formula & space group & case & theory & remark & volume [Å3/atom] & expt. \\
\hline
cubic Ag2O & Pn-3m & - & DFT-PBEsol & - & 17.5 & volume 17.98 Å³/atom (diffraction) \\
HfWTe8 & P422 & - & RPBE & - & 31.9 & - \\
MoSSe & P-6m2 & - & SevenNet-0+D3(BJ) (machine-learned potential) & - & 18.6 & - \\
Hf3Si3N8 & R3 & - & DFT-PBEsol & - & 11.6 & - \\
Fe8CuNi3 & P-3m1 & - & DFT-PBEsol & - & 11.1 & - \\
Co2NiPAs2 & Cmc21 & - & DFT-PBE & - & 13.3 & - \\
Ba2ZrTiO6 & P4/mmm & +2% biaxial strain in the (110) plane & DFT-PBE & - & 14.6 & - \\
IrRhCu6 & P-6m2 & at 12 GPa & DFT-PBEsol & - & 11.5 & - \\
ZrSiGeC & R3m & - & DFT-PBE & - & 18.9 & - \\
ordered Ta0.25Nb0.75C & Cmmm & - & PET-OMat-S (machine-learned potential) & - & 11.4 & - \\
LiCdAuSn & F-43m & - & DFT (LDA) & - & 18.1 & - \\
Lu2ScGa9 & P-3m1 & - & DFT-PBE & - & 18.4 & - \\
PtAl4 & C2/m & at 10 GPa & DFT (LDA) & - & 14.0 & - \\
Hf2ZrTi3N6 & Cm & +1% biaxial strain in the (001) plane & DFT-PBEsol & - & 10.7 & - \\
InAlCO & P3m1 & -1.2% biaxial strain in the (0001) plane & PET-OMAD-S (machine-learned potential) & - & 13.5 & - \\
SrCaHfIrO6 & I-4 & - & MACE-MPA-0 (machine-learned potential) & - & 12.9 & - \\
Ti4W3IrSi8 & Pm & +3% uniaxial strain along [010] & PET-MAD-S 1.6 (machine-learned potential) & doubtful: it relaxed to a cell whose proportions differ from the given one's by over 8% & 14.3 & - \\
WMo5C6 & Amm2 & -0.5% uniaxial strain along [001] & MACE-MPA-0 (machine-learned potential) & - & 10.3 & - \\
PbMgSSe & P63mc & - & rev-vdW-DF2 & - & 27.3 & - \\
ordered Cd0.5Hg0.5Se & P-4m2 & at 1 GPa & SevenNet-0 (machine-learned potential) & - & 29.8 & - \\
ScCu2GaO4 & P-3m1 & -3% biaxial strain in the (0001) plane & MACE-MPA-0 (machine-learned potential) & - & 11.9 & - \\
MoRe2Se4 & P1 & - & PET-OMat-S+D3(BJ) (machine-learned potential) & - & 20.6 & - \\
ordered Cu3Sn0.5Ge0.5 & Pmm2 & +1.6% uniaxial strain along [010] & PET-MAD-S 1.6 (machine-learned potential) & - & 13.2 & - \\
ordered Si0.5Ge0.5 & Pmma & +1% biaxial strain in the (010) plane & DFT-PBEsol & - & 21.8 & - \\